When Zn substituting for Ag in Sc3AgIn2 [P-3m1] (1 in 6) is calculated with r²SCAN, the lattice constant a is 4.957 Å, the cell length c is 12.15 Å, the mean distance between the dopant and its 14 nearest neighbours is 3.216 Å and the change in cell volume per atom is -0.402 %. When Al substituting for Cu in CuCr2S4 [Fd-3m] (1 in 4) is calculated with GGA-PBEsol, the lattice constant a is 9.755 Å, the mean distance between the dopant and its 4 nearest neighbours is 2.262 Å and the change in cell volume per atom is 2.154 %. When YNaK2Cl6 [R-3] is calculated with GGA-PBEsol, the density is 2.342 g/cm³, the average nearest-neighbor distance is 2.726 Å, the lattice constant a is 7.440 Å, the cell length c is 17.87 Å, the avg. distance from K to its 6 NNs is 3.238 Å and the avg. distance from Na to its 6 NNs is 2.770 Å. We ran r2SCAN+rVV10 on a sheet of CrSeI [Pmmn] (3 layers) and found that its largest atomic spin magnetic moment is 3.059 μB. When the (010) surface of La6BiSe5 [C2/m] (19.5 Å film) is calculated with SOGGA (remark: doubtful: it includes the strain energy of another functional's geometry), the surface energy is 0.98 J/m^2. We ran GGA-PBEsol on a (001)-oriented PbTe2 surface [Pnnm] (11.8 Å thick) and found that its ionization potential (IP) is 4.31 eV. We ran r²SCAN on the (010) surface of ZnInGeAs3 [Cm] (4.1 Å film) and found that its ionization potential (IP) is 5.31 eV. We ran GGA-PBEsol on a (100) film of NbMo2Al8 (about 14 Å thick (on the ordered crystal's own axes), with Co for the outermost Al) and found that its workfunction is 4.57 eV. When cubic Laves phase Cr2Nb is calculated with MS1, the density of states within about 0.4 eV of the Fermi energy is 0.995 states/eV per atom. We ran LDA on Bi2In [P6/mmm] (remark: doubtful) and found that its density of states within about 0.4 eV of the Fermi energy is 0.555 states/eV per atom. When a (110)-oriented PdMoV2 surface [P4/mmm] (4.3 Å thick) is calculated with HSE12s+SOC, the workfunction is 4.30 eV. When K substituting for Rb in cubic Rb2PdI6 (1-in-8 replacement) is calculated with r²SCAN, the substitutional energy is 0.22 eV. When SnZnTi6 [Pm-3] is calculated with OFR2, the density of states within about 0.4 eV of the Fermi energy is 1.340 states/eV per atom. We ran MACE-MPA-0 (machine-learned potential) on Ru3Ca2O8 [C2/m] and found that its lowest zone-center optical phonon frequency (negative if imaginary) is 105.2 cm^-1. We ran HSE12s on a (110)-oriented ordered In0.5Ga0.5Bi surface [C2/m] (12.8 Å thick) (remark: doubtful) and found that its density of states within about 0.2 eV of the Fermi energy is 0.348 states/eV per atom. We ran LDA on Cd replacing Sc (Cd_Sc) (site 3 of 4) in InSc4YN6 [P3m1] (substitution level 1/12) (remark: doubtful: it includes the strain energy of another functional's geometry) and found that its substitutional energy is 6.29 eV. When the (110) surface of MgNi2Al [Fm-3m] (4.1 Å film) is calculated with mBEEF (remark: doubtful: it includes the strain energy of another functional's geometry), the surface energy is 1.42 J/m^2. We ran HSE on a neutral Ti vacancy (site 3 of 4) in Ti3Se5 [P-1] (32-atom cell, Ti-rich) (remark: doubtful: it includes the strain energy of another functional's geometry) and found that its formation energy is 3.43 eV. When Hf6O [P-31m] is calculated with r²SCAN, the density of states within about 0.4 eV of the Fermi energy is 0.568 states/eV per atom. When a (101)-oriented Ga2Ni4Sr surface [I4/mcm] (7.9 Å thick) is calculated with r2SCAN+rVV10, the workfunction is 3.47 eV. When Ru5CrV6 [Immm] is calculated with LDA, the density of states within about 0.4 eV of the Fermi energy is 1.193 states/eV per atom. When a (11-20)-oriented PdTiGe surface [P-6m2] (6.4 Å thick) is calculated with GGA-PBEsol, the workfunction is 4.43 eV. When a neutral Ge-site vacancy (V_Ge) (site 3 of 4) in Ge2Si3C2 [Cm] (42-atom simulation cell) is calculated with r2SCAN+SOC, the density of states within about 0.4 eV of the Fermi energy is 0.202 states/eV per atom. We ran mTASK on ordered In0.4Ga0.6N [Imm2] and found that its computed maximum gap around the Fermi energy is 1.285 eV and its computed ε(lowest unoccupied) − ε(highest occupied) is 1.285 eV. Experiment gives In0.4Ga0.6N (alloy, P63mc) a band gap of 2.05 eV (film, optical transmission).